Calculated properties

Calculations on SrCu2O3 [Cmmm, no. 65] (+1.5% uniaxial strain along [001]) with DFT-r2SCAN yield a D(E) averaged from about 0.2 eV below to about 0.2 eV above EF of 0.308 states/eV per atom, a strain energy of 0.745 meV per atom and a uniaxial normal stress (compression negative) of 1.540 GPa.
Calculations on MoO3 [P6/mmm] with TM yield a calculated electronic band gap of 0.00 eV. Experiment gives MoO3 (orthorhombic layer structure, Pbnm, Pnma) a band gap of 3.05 eV (298 K).
Calculations on RhC6N6H3 [P-31m, no. 162] (-1.2% biaxial strain in the (0001) plane) with DFT-r2SCAN (remark: doubtful) yield a CBM effective mass of 1.92 m_e.
With HSEsol, we obtain for Hf6AlGaP [P-6, no. 174] a V/N of 19.0 Å^3/atom.
Calculations on SrVF6 [R-3m] (spins ferromagnetic) with DFT-PBEsol yield a net spin moment of 0.12 μB per atom.
With PET-OMat-S (machine-learned potential), we obtain for Nb2MnPt9 [P4/mmm, no. 123] a frequency of the lowest Γ-point optical mode (negative values denote imaginary frequencies) of 59.83 1/cm.
Calculations on Rb2KAu3Bi2 [R-3m] (+3% shear strain between [0001] and [11-20]) with DFT-HSE06 yield a calculated minimum direct band gap of 1.568 eV, a hole effective mass (harmonic mean over directions) of 0.381 m_e, a strain energy of -0.385 meV per atom and a tangential stress of 0.190 GPa.
Calculations on Lu2CN2O2 [P63/mmc] with DFT-PBEsol (remark: doubtful: the cell is unstable against strain in DFT) yield a bulk modulus of 138 GPa.
With DFT (LDA), we obtain for ZrCrIr6 [P4/mmm, no. 123] a V/N of 14.1 Å^3/atom.
Calculations on CoRhNi10 [I4/mmm, no. 139] (+2.25% shear strain between [001] and [110]) with mBEEF yield a net spin moment of 0.86 μB per atom.
With DFT-PBEsol, we obtain for KBaP [F-43m, no. 216] (remark: doubtful) a total (electronic + ionic) dielectric constant of 10.7.
Calculations on PbBi2Ta2O9 [I4/mmm, no. 139] with DFT-HSE06 yield an E_onset (α = 10 μm⁻¹) of 4.738 eV, an optical reflectivity at a wavelength of 589 nm of 17.25 %, an index of refraction at 589 nm of 2.421, an optical extinction coefficient at a wavelength of 589 nm of 0.000, an index of refraction at 193 nm of 2.938 and an optical extinction coefficient at a wavelength of 193 nm of 1.797.
Calculations on Fe2Pd2Ni3 [C2/m, no. 12] with SOGGA yield a D(E) averaged from about 0.2 eV below to about 0.2 eV above EF of 0.969 states/eV per atom, a spin polarisation in the vicinity of the Fermi level of -70.45 % and a maximum site-projected spin moment of 2.831 Bohr magnetons.
Calculations on CeAg3Bi2 [P-3m1, no. 164] with SevenNet-0 (machine-learned potential) yield a single-crystal elastic constant C11 of 76.78 GPa, a single-crystal elastic constant C12 of 52.08 GPa, a single-crystal elastic constant C13 of 37.66 GPa, a single-crystal elastic constant C33 of 38.24 GPa and a single-crystal elastic constant C44 of -6.95 GPa.
With DFT-r2SCAN, we obtain for PtNi2Cu3 [Amm2, no. 38] a unit cell dimension a of 4.198 Å, a lattice parameter b of 2.605 Å, a c-axis lattice parameter of 13.06 Å, a density ρ of 11.70 g/cm3, an average distance from each atom to its closest neighbor of 2.479 Å and a shortest bond length from Pt to its first coordination sphere of 2.581 Å.
With DFT-PBEsol, we obtain for Ca5Pt4 [C2/m, no. 12] (remark: doubtful) a D(E) averaged from about 0.2 eV below to about 0.2 eV above EF of 0.286 states/eV per atom.
Calculations on V2MoZrN4 [P-6m2, no. 187] with DFT-PBEsol yield a bulk modulus of 315 GPa.
Calculations on MoAl5 [R32, no. 155] with HSEsol yield a V/N of 15.0 Å^3/atom. As measured, MoAl5 (R-3c) has a volume of 15.47 Å³/atom (diffraction).
With DFT-r2SCAN, we obtain for Cu2ZrSe2Te [Imm2, no. 44] (remark: doubtful) a hole effective mass (harmonic mean over directions) of 0.510 m_e.
With DFT (LDA), we obtain for LaLuO3 [P3m1] a calculated electronic band gap of 3.96 eV. As measured, LaLuO3 (perovskite, Pnma) has an optical gap of 5.6 eV.
Calculations on InTe [Fm-3m, no. 225] (-2% uniaxial strain along [110]) with DFT (LDA) yield a V/N of 27.9 Å^3/atom. As measured, unstrained InTe (Fm-3m) has a volume of 29.22 Å³/atom (diffraction).
Calculations on V2MoO8 [C2/m, no. 12] (at 8 GPa) with DFT-PBEsol yield a calculated electronic band gap of 0.00 eV.
Calculations on CoNiSi4 [Pmmn, no. 59] (-1.5% biaxial strain in the (100) plane) with LAK yield a D(E) averaged from about 0.4 eV below to about 0.4 eV above EF of 0.172 states/eV per atom.
With DFT-PBEsol, we obtain for CaRhC [P42/mmc, no. 131] an index of refraction at 193 nm of 1.589 and an optical extinction coefficient at a wavelength of 193 nm of 1.013.